DFT results

* vacancy-ordered double perovskite Cs$_2$SnCl$_6$ (space group Fm-3m), +0.75% biaxial strain in the (001) plane: DFT-PBEsol atomic volume 31 Å³/atom [measured: unstrained Cs2SnCl6 (Fm-3m): volume = 30.78 Å³/atom (diffraction)]